Calculated properties

BaCaPd4Bi4 (I4/mmm); LDA (remark: doubtful: it includes the strain energy of another functional's geometry); enthalpy of formation -0.41 eV per atom
Al2BN3, isolated sheet; HSE06@PBE; electron affinity χ 1.81 eV
ScPb2TaO6 (Pmm2, No. 25), under biaxial strain of -1% in the (001) plane; PBEsol; longest center-to-vertex distance in the Sc coordination polyhedron 2.236 Å; out-of-plane strain normal to (001) 1.448 %
Ca2TiNbSe6 (P-3m1, No. 164); PBE; cell volume per atom 25.2 A^3/atom
tellurium (Te) (Pm-3m, No. 221); LDA (remark: doubtful); ΔE (vs. P3121 phase) 11.75 meV/atom
RhCo2Ni (P3m1, No. 156); PBE; c-axis unscreened plasma energy 4.514 eV; direction-averaged ρλ 6.987 10⁻¹⁶ Ω m²; ab-plane ρ × λ 6.058 10⁻¹⁶ Ω m²; ρλ along the c-axis 10.08 10⁻¹⁶ Ω m²
TlLuTe2 (R-3m, No. 166), in the TlSbTe2 lattice; PBE; incompressibility 30 GPa
Ge2SiN4 (Imma), -3% biaxial strain in the (001) plane; PBE+D3(BJ); calculated electronic band gap 2.13 eV
MgI2, sheet, +0.8% uniaxial strain in its plane, at right angles to a shortest lattice vector; HSE06@PBE; valence band maximum below the vacuum level 6.94 eV
TiHf2NbO8 (Pmmm), +2.4% biaxial strain in the (100) plane; LDA (remark: doubtful); average DOS within approximately ±0.4 eV of the Fermi level 0.277 states/eV per atom
WSSe (P-6m2, No. 187); LDA; calculated minimum direct energy gap 1.059 eV [lab value: WSSe (alloy, P63/mmc): optical gap 1.77 eV (1 layer, micro-photoluminescence peak)]
B2 TiCu, starting from the P4/mmm structure; SevenNet-0 (machine-learned potential); cell volume per atom 14.6 A^3/atom [lab value: TiCu (P4/mmm): volume 14.08 Å³/atom (diffraction)]
YRe2SiC (Cmcm, No. 63), [001], [010] shear strain component = +3%; PBEsol; average DOS within approximately ±0.2 eV of the Fermi level 0.416 states/eV per atom; strain energy Es 3.204 meV/atom; tangential stress 2.357 GPa
21R-silicon carbide, uniaxial [1-100] strain of -2%; PBEsol; mean ε_trans 0.321 %
TiSn3S7Se (P3m1); rev-vdW-DF2; cell volume per atom 22.6 A^3/atom
lithium orthotellurate (Li6TeO6) (R-3, No. 148), under biaxial strain of +1.2% in the (0001) plane; PBE (remark: doubtful); harmonic mean of the directional hole effective masses 5.657 m0
ZnPbO2 (P4mm, No. 99); PBE0@PBE; calculated electronic band gap 3.57 eV
In4Al2P5Sb (Pm, No. 6), uniaxial [001] strain of -3%; PBEsol; harmonic mean of the directional hole effective masses 0.191 m0; strain energy Es 7.618 meV/atom; uniaxial stress σ (positive in tension) -3.217 GPa
TaMoSe4 (P-6m2, No. 187), under biaxial strain of +1% in the (0001) plane; PBE+D3(BJ); a 3.396 Å; c 12.36 Å; mass density 7.976 g cm⁻³; nearest-neighbor distance averaged over all atoms 2.567 Å; minimum first-shell distance around Ta 2.587 Å; longest center-to-vertex distance in the Ta coordination polyhedron 2.587 Å
IrCu (P-1, No. 2); r2SCAN; cell volume per atom 13.8 A^3/atom
SrTiNi2Bi2 (R3m); PBEsol; enthalpy of formation -0.39 eV per atom
CuGaSi (P4/nmm), -1.5% biaxial strain in the (001) plane; PET-MAD-S 1.6 (machine-learned potential); cell volume per atom 15.5 A^3/atom
LaYNb2O8 (C2), -1.5% uniaxial strain along [010]; r2SCAN+rVV10; strain energy Es 1.581 meV/atom; uniaxial stress σ (positive in tension) -2.613 GPa
tungsten carbide (WC) (R3m, No. 160), under biaxial strain of -3.6% in the (0001) plane; rev-vdW-DF2; calculated electronic band gap 0.00 eV [lab value: unstrained WC (P-6m2): band gap 0 eV (a metal, no gap)]
In3As2Sb (Cm, No. 8), Cm atomic arrangement with 50% mixed pairs; PBE0 (remark: doubtful: it includes the strain energy of another functional's geometry); configurational energy relative to the ordered Cm structure containing 44% unlike pairs -5.764 meV/atom
Bi2Te2Se, isolated sheet, strained +1.5% along both in-plane axes; r2SCAN; calculated electronic band gap 0.98 eV
ZrSiC2 (P63mc, No. 186); PBE; harmonic mean of the directional hole effective masses 0.230 m0; Hill shear modulus 46.92 GPa; VRH-averaged elastic modulus E 128.0 GPa; elastic tensor component C11 263.9 GPa; elastic tensor component C12 86.27 GPa
Ag4NBr (P-43m, No. 215); revPBE; lowest q = 0 optical phonon frequency ν_opt (minus sign if imaginary) 10.61 cm^-1
ordered Ga0.5Al0.5P0.375As0.625 (Pm, No. 6), uniaxial [010] strain of -1.6%; PET-OMat-S (machine-learned potential); cell volume per atom 22.4 A^3/atom
ordered InP0.5Sb0.5 (R3m, No. 160); PBEsol; elastic tensor component C44 21.16 GPa; polycrystalline Poisson's ratio ν (Hill average) 0.304; empirically predicted hardness HV 3.489 GPa; speed of sound (longitudinal, polycrystalline) 3.929 km/s; transverse wave speed cT in a polycrystalline solid 2.085 km/s; θD from elastic constants 223.6 K
BiSb5Se9, isolated sheet, uniaxial strain of +2.4% in the sheet plane, transverse to the shortest primitive vector, no Poisson relaxation; LAK; calculated minimum direct energy gap 1.151 eV
ferrous orthosilicate spinel, in the Co2SiO4 lattice; PBE; nearest-neighbor distance averaged over all atoms 1.781 Å; avg. NN distance at the Fe site (6 neighbors) 2.112 Å